PET-OMat-S+D3(BJ) (machine-learned potential) run on B1 CsF finished: speed of sound (longitudinal, polycrystalline) = 2.869 km s⁻¹, polycrystalline transverse sound velocity = 1.527 km s⁻¹, Debye temperature Θ_D from the average sound velocity = 167.9 K [measured: Debye temperature 245 K (from measurements near half the Debye temperature)]
PET-MAD-S 1.6 (machine-learned potential) run on fluorite HfO2 finished: speed of sound (longitudinal, polycrystalline) = 6.262 km s⁻¹, polycrystalline transverse sound velocity = 3.288 km s⁻¹, Debye temperature Θ_D from the average sound velocity = 496.0 K [measured: HfO2 (P21/c): Debye temperature 484 K (polycrystal, from elastic constants, from sonic-resonance elastic moduli)]
PET-OMat-S (machine-learned potential) run on cubic CsPbBr3 [Pm-3m] finished: speed of sound (longitudinal, polycrystalline) = 2.554 km s⁻¹, polycrystalline transverse sound velocity = 1.337 km s⁻¹, Debye temperature Θ_D from the average sound velocity = 126.8 K
PBE run on MgAgAs-type ScAuSn finished: speed of sound (longitudinal, polycrystalline) = 4.144 km s⁻¹, polycrystalline transverse sound velocity = 2.256 km s⁻¹, Debye temperature Θ_D from the average sound velocity = 263.6 K